Crystal	Space group	System	Method	Remark	Result	measured
FLiNiO₄S	No. 2	Vac(O)⁰ defect (site 2 of 4), 32-atom host supercell	r²SCAN+rVV10	-	calculated widest gap near the Fermi level 2.255 eV; calculated gap between filled and empty levels 2.255 eV	-
Cs2LuAgBr6	Fm-3m	neutral Cs vacancy, 30-atom cell	r²SCAN	-	calculated widest gap near the Fermi level 3.501 eV; calculated gap between filled and empty levels 0.000 eV	-
MgO₄SnZn₂	No. 8	-	DSH	-	calculated widest gap near the Fermi level 2.675 eV; calculated gap between filled and empty levels 2.675 eV	-
LaO₈Si₂Ta	No. 82	N(O) defect (site 2 of 2), 1 out of 32	HSE06	doubtful: the cells may differ in a second way, such as a distortion that only some of them made, so their differences needn't come from the stated change	calculated widest gap near the Fermi level 2.752 eV; calculated gap between filled and empty levels 2.752 eV	-
Ga7P6As	Cm	neutral As-on-P antisite (site 6 of 6), 28-atom cell	GW (G0W0 from HSE06)	-	calculated widest gap near the Fermi level 1.966 eV; calculated gap between filled and empty levels 1.966 eV	-
FGaS	-	Ge(Ga) defect in a sheet, 1 out of 12	HSE06	-	calculated widest gap near the Fermi level 2.273 eV; calculated gap between filled and empty levels 1.465 eV; net spin moment of the cell 1 μB; largest spin moment on one atom 0.219 μB	-
ClEu₂H₃	No. 164	-	B3LYP	doubtful	calculated widest gap near the Fermi level 2.017 eV; calculated gap between filled and empty levels 2.017 eV	-
magnesium metasilicate ilmenite	-	H(O) defect, 1 out of 42	HSE06	-	calculated widest gap near the Fermi level 4.716 eV; calculated gap between filled and empty levels 2.417 eV; net spin moment of the cell 1 μB; largest spin moment on one atom 0.108 μB	undoped MgSiO3 (enstatite, Pbca): band gap 8.8 eV (300 K, normal-incidence specular reflectance)
Al₅Ga₂N₇	No. 44	C(N) defect (site 2 of 4), 7.14% C-doped	HISS	doubtful	calculated widest gap near the Fermi level 2.079 eV	-
CuO₆WZn₂	No. 1	Vac(O)⁰ defect (site 5 of 6), 30-atom host supercell	HSE06	doubtful: the result may owe much to the strain of another method's geometry	calculated widest gap near the Fermi level 1.230 eV; calculated gap between filled and empty levels 1.230 eV	-
Ba2LaRuO6	P-1	-	HSE06	not the ground state	calculated widest gap near the Fermi level 2.231 eV; calculated gap between filled and empty levels 2.231 eV	-
bixbyite lanthanum(III) oxide	-	W(La) defect (site 1 of 2), 1 out of 16	r²SCAN	-	calculated widest gap near the Fermi level 2.812 eV; calculated gap between filled and empty levels 0.507 eV	La2O3 (C-form, Ia-3): optical gap 5.6 eV (film, onset of strong absorption, UV absorption edge)
Cd₂MgSe₄Zn	No. 6	Vac(Zn)⁰ defect, 32-atom host supercell	v2-sregTM	-	calculated widest gap near the Fermi level 1.591 eV; calculated gap between filled and empty levels 0.000 eV	-
LaLi₂Te₄Y	No. 10	Zn(Li) defect (site 2 of 2), 1 out of 8	r²SCAN	-	calculated widest gap near the Fermi level 1.235 eV; calculated gap between filled and empty levels 0.000 eV	-
β-zinc molybdenum oxide	-	P(Zn) defect, 1 out of 4	r²SCAN+rVV10	doubtful	calculated widest gap near the Fermi level 1.491 eV	undoped ZnMoO4 (wolframite, P2/c): band gap 3.22 eV
nickel(II) tungstate	No. 13	In(Ni) defect, 1 out of 4	r²SCAN	not the ground state	calculated widest gap near the Fermi level 1.655 eV; calculated gap between filled and empty levels 0.000 eV	undoped NiWO4 (monoclinic wolframite, P2/c): band gap 3.0 eV (powder, 300 K, optical absorption)
Al₄Ga₃P₃Sb₄	No. 8	Vac(Ga)⁰ defect (next to 2 P and 2 Sb), 42-atom host supercell	PBEsol	-	calculated widest gap near the Fermi level 0.542 eV; calculated gap between filled and empty levels 0.000 eV	-
Mo₄Se₅Te₃	No. 6	S(Te) defect (site 2 of 3), 1 out of 6	HSEsol	-	calculated widest gap near the Fermi level 1.192 eV; calculated gap between filled and empty levels 1.192 eV	-
Mg₂SiTe₄	No. 121	Sb(Te) defect, 1 out of 20	HSE06	-	calculated widest gap near the Fermi level 1.425 eV; calculated gap between filled and empty levels 1.425 eV; net spin moment of the cell 1 μB; largest spin moment on one atom 0.328 μB	-
Cd2SnSe4	I-42m	Br substituting for Se, 1 in 20	GW (G0W0 from r²SCAN)	-	calculated widest gap near the Fermi level 0.924 eV; calculated gap between filled and empty levels 0.738 eV	-
MnO₅SiZn	No. 2	Mn(Zn)⁰ defect, 32-atom host supercell	r²SCAN+rVV10	not the ground state	calculated widest gap near the Fermi level 0.959 eV; calculated gap between filled and empty levels 0.959 eV	-
ClCuINa	No. 156	Vac(Cu)⁰ defect, 36-atom host supercell	N12	-	calculated widest gap near the Fermi level 2.251 eV; calculated gap between filled and empty levels 0.000 eV	-
Ga₂MgTe₄	No. 82	Ca(Mg) defect, 1 out of 5	sX-LDA	-	calculated widest gap near the Fermi level 1.972 eV; calculated gap between filled and empty levels 1.972 eV	-
BeCN₂	No. 119	Ge(C) defect, 1 out of 9	HSE06	-	calculated widest gap near the Fermi level 3.905 eV; calculated gap between filled and empty levels 3.905 eV	-
B₂BaBe₂F₂O₆Zn	No. 147	-	HSE06	-	calculated widest gap near the Fermi level 7.143 eV; calculated gap between filled and empty levels 7.143 eV	-
Cd₂Se₅Zn₃	No. 160	-	HSE06	-	calculated widest gap near the Fermi level 1.736 eV; calculated gap between filled and empty levels 1.736 eV	-
CsCuSe4	P212121	neutral Se vacancy (next to 2 Cu and 1 Se), 48-atom cell	HSE06	-	calculated widest gap near the Fermi level 1.616 eV; calculated gap between filled and empty levels 1.616 eV	-
O₁₁Sr₄Zr₄	No. 1	Y(Zr) defect (site 4 of 4), 1 out of 8	r²SCAN	-	calculated widest gap near the Fermi level 1.969 eV; calculated gap between filled and empty levels 0.193 eV	-
GeSb₃ScTe₇	No. 156	Si(Sb) defect (site 3 of 3), 1 out of 9	HSE06	-	calculated widest gap near the Fermi level 0.288 eV; calculated gap between filled and empty levels 0.000 eV	-
Ag₂AlBS₄	No. 82	-	DD-r²SCANH	-	calculated widest gap near the Fermi level 3.668 eV; calculated gap between filled and empty levels 3.668 eV	-
Li₂PbS₂Se₂Sn	No. 5	Vac(S)⁰ defect, 32-atom host supercell	BEEF-vdW	-	calculated widest gap near the Fermi level 1.700 eV; calculated gap between filled and empty levels 1.700 eV	-
Cs3SO4F	P-43m	neutral H interstitial, 36-atom cell	HSE06	-	calculated widest gap near the Fermi level 4.632 eV; calculated gap between filled and empty levels 4.632 eV; net spin moment of the cell 1 μB	-